First-principles data

Sc-Fe-Co compound Sc4FeCo3 (I4/mmm, #139)
functional: r²SCAN
volume per atom: 14.9 Å3/atom

Mn-Ga-Sn compound Mn2Ga2Sn (P-3m1, #164)
functional: optPBE-vdW
volume per atom: 17.3 Å3/atom

K-Cu-Bi compound K5CuBi2 (R-3m, #166)
functional: HSE06
volume per atom: 38.3 Å3/atom

Cu-Au-Li compound CuAuLi8 (I41/a, #88)
functional: MACE-MPA-0 (machine-learned potential)
volume per atom: 16.4 Å3/atom

Sc6Co3AsP2 (C2)
functional: SevenNet-0 (machine-learned potential)
volume per atom: 17.0 Å3/atom

MgAg2GeS4 (I-4)
functional: r²SCAN
volume per atom: 22.4 Å3/atom

Na2ZnSiSe4 (I-4)
functional: PBEsol
volume per atom: 25.1 Å3/atom

chalcopyrite-type ZnGeP2
functional: optB88-vdW
volume per atom: 20.8 Å3/atom
measured: volume 20.05 Å³/atom (diffraction)

rubidium potassium rhenium oxide (RbK2ReO4) (I-4, #82)
functional: r²SCAN
volume per atom: 19.3 Å3/atom

CsK2OCl (P4/mbm)
functional: optB88-vdW
volume per atom: 29.2 Å3/atom

ordered Nb2Se0.25S0.75 (I4mm, #107)
functional: r2SCAN+D3(BJ)
volume per atom: 17.4 Å3/atom

Ti-V-Pt compound TiV5Pt2 (P-4m2, #115)
functional: HSE06
volume per atom: 13.8 Å3/atom

lead iron niobium oxide (Pb2FeNbO6) (Fm-3m, #225)
functional: HSE06
volume per atom: 12.7 Å3/atom

yttrium platinum germanide (YPt4Ge) (Pmma, #51)
functional: r²SCAN
volume per atom: 17.3 Å3/atom

lithium barium oxide (Li2BaO2) (P-3m1, #164)
functional: MACE-MPA-0 (machine-learned potential)
volume per atom: 14.1 Å3/atom

Zn2CdHgTe3Se (Cm, #8)
functional: PBEsol
volume per atom: 29.5 Å3/atom

Rh-Pd-Zn-Ga compound RhPdZnGa (P4mm, #99)
functional: SevenNet-l3i5 (machine-learned potential)
volume per atom: 14.5 Å3/atom

Sr-Ru-Sn compound SrRuSn3 (I4mm, #107)
functional: PBEsol
volume per atom: 25.3 Å3/atom

Cd4HgSeTe4 (Imm2, #44)
functional: r²SCAN
volume per atom: 34.0 Å3/atom

cesium potassium lithium antimonide (CsK3Li2Sb2) (Pm, #6)
functional: PBEsol
volume per atom: 36.5 Å3/atom

magnesium copper oxide (Mg4CuO5) (I4/mmm, #139)
functional: SevenNet-0 (machine-learned potential)
volume per atom: 9.6 Å3/atom

Mg-Ti-Cu-In compound MgTiCuIn (P4mm, #99)
functional: r²SCAN
volume per atom: 17.5 Å3/atom

indium gallium scandium oxide (In2GaScO6) (P1, #1)
functional: MACE-MPA-0 (machine-learned potential)
volume per atom: 13.4 Å3/atom

MgCd5Ga2 (Amm2)
functional: PBEsol
volume per atom: 20.3 Å3/atom